When Mg6TiO8 [Fm-3m, No. 225] is calculated with GGA-PBEsol, the volume is 10.0 Å³/atom.
When Pb2Sn2HgS5 [Cm] (Cm order with 14% unlike pairs) is calculated with r²SCAN, the volume is 25.9 Å³/atom.
When Mn5Ru [Amm2, No. 38] is calculated with HSE (remark: doubtful: it relaxed to a cell whose proportions differ from the given one's by over 8%), the volume is 10.8 Å³/atom.
When CsRbPdSe2 [C2/m, No. 12] (C2/m ordering, 36% unlike pairs) is calculated with GGA-PBEsol, the volume is 29.9 Å³/atom.
When ordered Ge0.75Sn0.25C [Pm, No. 6] is calculated with GFN1-xTB (tight binding), the volume is 13.6 Å³/atom.
We ran PET-OMAD-S (machine-learned potential) on Pd8Sn3 [C2/m, No. 12] and found that its volume is 15.9 Å³/atom.
When iron chromium sulfide [Fd-3m, No. 227] (-0.5% strain applied along the [001] axis) is calculated with PET-OMat-S (machine-learned potential), the volume is 17.7 Å³/atom. Measurements on unstrained FeCr2S4 (Fd-3m) find a volume of 17.85 Å³/atom (diffraction).
When C6H4N2Se [P21/c, No. 14] (3 GPa) is calculated with HSE06+D3(BJ), the volume is 10.2 Å³/atom. In the lab, C6H4N2Se (P21/c) at ambient pressure shows a volume of 12.63 Å³/atom (291 K, diffraction).
We ran HSE03 on Zr8Ru3Pd [P4/mmm] and found that its volume is 19.2 Å³/atom.
When TiV5Ge2 [P-4m2, No. 115] (12 GPa) is calculated with r²SCAN, the volume is 12.9 Å³/atom.
We ran GGA-PBEsol on vanadium monosulfide [I41md, No. 109] and found that its volume is 12.9 Å³/atom. Experimentally, VS (P63/mmc) has a volume of 14.21 Å³/atom (diffraction).
We ran r²SCAN on Co2PdSiO4 [Fmm2, No. 42] ((001) biaxial strain, ε = +1.5%) and found that its volume is 11.8 Å³/atom.
We ran GGA-PBEsol on ordered LuTa0.5Nb0.5O4 [P2, No. 3] and found that its volume is 11.7 Å³/atom.
We ran HSE06+D3 on Sr2TeI2 [R-3m, No. 166] and found that its volume is 42.9 Å³/atom.
We ran PET-OMat-S (machine-learned potential) on cubic double perovskite strontium aluminum niobate and found that its volume is 12.2 Å³/atom.
When RuGe [Pnma] is calculated with GGA-PBEsol, the volume is 14.5 Å³/atom.
When FePdNi [Ama2] is calculated with GGA-PBEsol, the volume is 12.3 Å³/atom.
When C26H16O2 [P21/c, No. 14] ((010) biaxial strain, ε = +2%) is calculated with r2SCAN+D3(BJ)-ATM, the volume is 9.9 Å³/atom. When unstrained C26H16O2 (P21/c) is measured, the volume is 10.26 Å³/atom (296 K, diffraction).
When magnesium orthosilicate [I-42d, No. 122] is calculated with GGA-PBEsol, the volume is 11.0 Å³/atom. In experiments on Mg2SiO4 (Pnma), the volume is 10.33 Å³/atom (298 K, diffraction).
When zircon-type ScVO4 [I41/amd] (-1.5% biaxial strain in the (110) plane) is calculated with HSE, the volume is 11.6 Å³/atom. As measured, unstrained ScVO4 (I41/amd) has a volume of 11.79 Å³/atom (296 K, diffraction).
When K2SrPbSn2O7 [P3, No. 143] is calculated with r²SCAN, the volume is 20.6 Å³/atom.
When Ag2Cu2Al [Imm2, No. 44] (-1% strain applied along the [100] axis) is calculated with GGA-PBEsol, the volume is 14.2 Å³/atom.
We ran GGA-PBEsol on Cr3FeCo4 [I4/mmm, No. 139] ((001) biaxial strain, ε = +1.5%) (remark: doubtful) and found that its volume is 10.6 Å³/atom.
When Ba2Nb5O9 [P4/mmm, No. 123] ((001) biaxial strain, ε = +2%) is calculated with PET-OMat-S (machine-learned potential), the volume is 14.2 Å³/atom. In the lab, unstrained Ba2Nb5O9 (P4/mmm) shows a volume of 13.29 Å³/atom (diffraction).
When WSe2 [P-6m2] is calculated with GFN1-xTB (tight binding) (remark: doubtful: it relaxed to a cell whose proportions differ from the given one's by over 8%), the volume is 20.5 Å³/atom. As measured, WSe2 (P63/mmc) has a volume of 20.26 Å³/atom (diffraction).
We ran HSE on Pb5SnS6 [C2/m] and found that its volume is 26.2 Å³/atom.
We ran AM05 on PbZn2O3 [Immm, No. 71] (10 GPa) and found that its volume is 11.7 Å³/atom.
When WPdTe3Se [P3m1] is calculated with vdW-DF3-opt2, the volume is 24.3 Å³/atom.
When BaRhIrSn2 [I-4m2, No. 119] is calculated with r²SCAN, the volume is 24.2 Å³/atom.
We ran PET-MAD-S 1.6 (machine-learned potential) on Cu2CoS3 [Pmmn, No. 59] (+0.5% strain applied along the [001] axis) and found that its volume is 17.3 Å³/atom.
When TaMoCo5Ru [P4/mmm, No. 123] is calculated with r²SCAN, the volume is 12.0 Å³/atom.
When Zr8CuNiGa2 [P422, No. 89] is calculated with MACE-MPA-0 (machine-learned potential), the volume is 19.7 Å³/atom.